Computed values

| Formula | Symmetry | Functional | Cell volume per atom [Å^3/atom] | expt. |
|---|---|---|---|---|
| gallium antimonide (GaSb) | - | r2SCAN meta-GGA | 28.8 | - |
| C | Fd-3m | WC | 5.6 | volume = 5.67 Å³/atom (323 K, diffraction) |
| Ce2SnSiO8 | I-4m2, No. 119 | SevenNet-l3i5 (machine-learned potential) | 14.3 | - |
| Hf2ZrSnO8 | Pmmm, No. 47 | SevenNet-0 (machine-learned potential) | 12.8 | - |
| Si2GeSn | R3m, No. 160 | DFT (PBE) | 25.0 | - |
| Hf3Si3N8 | R3, No. 146 | DFT (PBEsol) | 11.5 | - |
| Ga4B2Sb5P | P1 | PET-MAD-S 1.6 (machine-learned potential) | 23.2 | - |
| MgZnGe2O6 | Cm | rigid-ion Morse (force field) | 10.9 | - |
| Sn3Si2GeO12 | P2, No. 3 | DFT (PBE) | 16.7 | - |
| In2NP | R3m, No. 160 | PET-OMAD-S (machine-learned potential) | 20.2 | - |
| InAl2SbAs2 | Imm2, No. 44 | DFT-LDA | 25.9 | - |
| AlSb | F-43m | PBE+D4 | 29.2 | volume = 28.86 Å³/atom (diffraction) |
| HgZn2Se3 | Imm2 | DFT (PBEsol) | 24.4 | - |
| PtNi5 | C2/m, No. 12 | SevenNet-l3i5 (machine-learned potential) | 11.8 | - |
| HfSiO4 | I41/amd | PET-OMat-S+D3(BJ) (machine-learned potential) | 10.8 | volume = 10.73 Å³/atom (diffraction) |
| Bi4S4I3Cl | Pm | SevenNet-0+D3(BJ) (machine-learned potential) | 28.8 | - |
| GaAl2P3 | I-4m2 | DFT (PBEsol) | 20.3 | - |
| Zr2Br5Cl3 | P1, No. 1 | DFT-LDA | 28.2 | - |
| LaH2F | P6/mmm, No. 191 | AM05 | 17.3 | - |
| CsGaS2-mC16 | - | PBE+D3 | 32.1 | volume = 30.83 Å³/atom (diffraction) |
| epsilon-dititanium nitride | P42/mnm, No. 136 | DFT (PBEsol) | 12.1 | volume = 12.37 Å³/atom (diffraction) |
| Re2C | P63/mmc | DFT (PBE) | 11.7 | - |
| MoPI | P63mc, No. 186 | rev-vdW-DF2 | 20.7 | - |
| YCd4SbS2O2 | P4/mmm | DFT (PBE) | 21.8 | - |
| α-quartz SiO2 | P3121 | rigid-ion Morse (force field) | 12.7 | volume = 12.56 Å³/atom (diffraction) |
| AlGa3Te2Se2 | Cm | PET-OMat-S+D3(BJ) (machine-learned potential) | 27.1 | - |
| hcp Fe | P63/mmc | DFT (PBEsol) | 9.8 | Fe (Im-3m): volume = 11.78 Å³/atom (298 K, diffraction) |
| wurtzite magnesium telluride | - | DFT (PBE) | 34.5 | volume = 32.42 Å³/atom (diffraction) |
| SnSi4Ge2C3 | Cm, No. 8 | DFT (PBE) | 15.5 | - |
| TiMo3C2N2 | P3m1, No. 156 | DFT (PBEsol) | 10.0 | - |
| Sn2SO3 | R-3m, No. 166 | r2SCAN meta-GGA | 16.5 | - |
| TiWCr2C2 | P4mm, No. 99 | DFT (PBEsol) | 10.7 | - |